{"compound": "Pd2CoNiSb8", "space_group": "P-1", "system": "-0.75% biaxial strain in the (001) plane", "method": "r2SCAN", "volume [Å³/atom]": 21.5}
{"compound": "MoZn12", "space_group": "Im-3", "method": "PET-OMat-S (machine-learned potential)", "volume [Å³/atom]": 15.8}
{"compound": "Ni2Al3", "space_group": "I4/mmm", "system": "-2.4% uniaxial strain along [100]", "method": "MEAM (force field)", "volume [Å³/atom]": 12.8}
{"compound": "fergusonite LaNbO₄", "experiment": "volume = 13.85 Å³/atom (diffraction)", "method": "PET-OMat-S (machine-learned potential)", "volume [Å³/atom]": 14.5}
{"compound": "Zr₃Co₂Cu₃", "space_group": "P-62m", "method": "r2SCAN", "volume [Å³/atom]": 15.6}
{"compound": "A15 V3Sn", "space_group": "Pm-3n", "experiment": "volume = 14.99 Å³/atom (diffraction)", "method": "r2SCAN", "volume [Å³/atom]": 15.0}
{"compound": "CaCu₂O₂", "space_group": "I4₁/amd", "method": "PET-MAD-S 1.6+D3(BJ) (machine-learned potential)", "volume [Å³/atom]": 12.8}
{"compound": "AgF₂H", "space_group": "R-3m", "system": "+1% equibiaxial strain in (0001)", "method": "rSCAN", "volume [Å³/atom]": 13.9}